Calculated properties

In experiments on unstrained Ge2SSe (alloy, Pnma), the band gap is 1.28 eV (optical absorption). Calculations on Ge2SSe [Pmn21] (+0.8% biaxial strain in the (010) plane) with rev-vdW-DF2 yield a calculated energy gap of 0.97 eV.

With LDA, we obtain for tetragonal BaLaC12 [P4/mmm] (remark: doubtful: it includes the strain energy of another functional's geometry) a ΔHf of 1.61 eV/atom.

With PBE+D3(BJ), we obtain for trigonal MoSSe [P3m1] a bulk elastic modulus of 58 GPa.

Calculations on tetragonal MoGe2 with MS2 yield a ΔHf of -0.26 eV/atom.

With PBEsol, we obtain for monoclinic Ti2PtNiSi2 [P21/m] a V/N of 13.7 Å^3/atom.

With MACE-MPA-0 (machine-learned potential), we obtain for tetragonal Co6PbSb [P4/mmm] a lowest zone-center optical phonon frequency (negative if imaginary) of 50.14 1/cm.

Calculations on paraelectric LiNbO3 [R-3c] ((0001) biaxial strain, ε = -0.5%) with PBE yield a strain-induced change in total energy of 0.577 meV atom⁻¹ and a mean in-plane normal stress in the tension-positive convention of -1.383 GPa.

Calculations on tetragonal TaTiC2 [P4/mmm] with PET-OMat-S (machine-learned potential) yield a GH of 187.1 GPa, a Young's modulus E in the Hill approximation of 459.3 GPa, an elastic stiffness coefficient c11 of 524.1 GPa, an elastic stiffness coefficient c12 of 192.9 GPa, an elastic stiffness coefficient c13 of 123.5 GPa and an elastic stiffness coefficient c33 of 601.1 GPa.

Calculations on cubic ordered BaHf0.25Zr0.75O3 [Im-3m] ((001) biaxial strain, ε = +2%) with LDA yield a calculated Eg (direct) of 3.101 eV.

Calculations on tetragonal ordered PbS0.2Se0.8 [I4/mmm] ((110) biaxial strain, ε = -0.75%) with PBE yield a V/N of 29.4 Å^3/atom.

With GFN1-xTB (tight binding), we obtain for rhombohedral Bi3Se4 [R-3m] (uniaxial [1-100] strain of +1.6%) a strain-induced change in total energy of -11.96 meV atom⁻¹ and a uniaxial stress (tension positive) of -1.511 GPa.

Calculations on tetragonal Li2BiCl5 [I4/m] with LDA yield a ⟨dNN⟩ of 2.393 angstrom, a c-axis length of 5.470 angstrom and a mean distance d_avg of the 2 nearest atoms from the Cl site of 2.376 angstrom.

With PET-OMAD-S (machine-learned potential), we obtain for MgSiN2 [P3m1] a ΔHf of -0.96 eV/atom.

With PBE, we obtain for cubic perovskite LaAlO3 (keeping the YAlO3 lattice) a lowest zone-center optical phonon frequency (negative if imaginary) of 191.5 1/cm.

With SevenNet-l3i5 (machine-learned potential), we obtain for Cu2InAlTe4 [I-4] a GH of 19.15 GPa, a Young's modulus E in the Hill approximation of 50.46 GPa, an elastic stiffness coefficient c11 of 62.06 GPa, an elastic stiffness coefficient c12 of 38.94 GPa, an elastic stiffness coefficient c13 of 38.15 GPa and an elastic stiffness coefficient c33 of 60.31 GPa.

With PET-MAD-S 1.6 (machine-learned potential), we obtain for tetragonal SrAl4 [I4/mmm] ((110) biaxial strain, ε = +3%) a strain-induced change in total energy of 13.32 meV atom⁻¹ and a mean in-plane normal stress in the tension-positive convention of 3.098 GPa.